(111̄) ScKH₂As₂O₈ surface (No. 15)
functional: r²SCAN+rVV10
specific surface energy: 0.51 J/m²

TaTmSr₂O₆ (No. 44)
functional: r²SCAN
atomic volume: 14.2 A^3/atom
experimental value: TaTmSr2O6 (P21/c): volume 13.90 Å³/atom (diffraction)

TiSnO4 (Cmmm), (010) surface
functional: r²SCAN
specific surface energy: 1.03 J/m²

NaSn4Se5 (I4/m)
functional: r²SCAN+rVV10
fully quasi-harmonic mean linear thermal expansivity at T = 300 K computed with r2SCAN: 41.5 ×10⁻⁶ K⁻¹
percentage of the positive CTE contribution offset by negative-Grüneisen modes at 300 K (r2SCAN): 0.00 %
Eα² at 300 K (Young's modulus E, mean linear CTE α from dispersion-corrected r2SCAN): 47.1 J/(m³ K²)

(110) Pd₃NdSe₄ surface (No. 223)
functional: r²SCAN
specific surface energy: 0.66 J/m²

langasite-type NbGa₃Ba₃Si₂O₁₄
functional: r²SCANh
remark: without LO-TO splitting
highest-frequency Γ mode without LO–TO splitting: 1009 cm⁻¹

Ca₅P₈ (No. 12), temperature: 300, grain: 50, mass of: Ca, mass: 15.0
functional: Boltzmann equation in r²SCAN, with Ca's mass set to 15
mean phonon thermal conductivity κ_ph for 50 nm grains at 300 K from the Boltzmann transport equation with r2SCAN force constants and an altered mass for one atomic species: 3.96 W/mK

La₄Te₇ (No. 111)
functional: Boltzmann equation in r²SCAN+rVV10
remark: without scattering by electrons; metallic, and in good metals electrons carry most of the heat; the lattice part leaves out scattering by electrons, so may be too high
κ_L anisotropy (max/min) at 300 K from the r²SCAN phonon BTE: 1.33
worst-direction phonon thermal conductivity k_ph at 300 K (Boltzmann transport, r2SCAN): 2.33 W/mK
mean phonon thermal conductivity κ_ph at 300 K calculated using r2SCAN with van der Waals corrections: 2.84 W/mK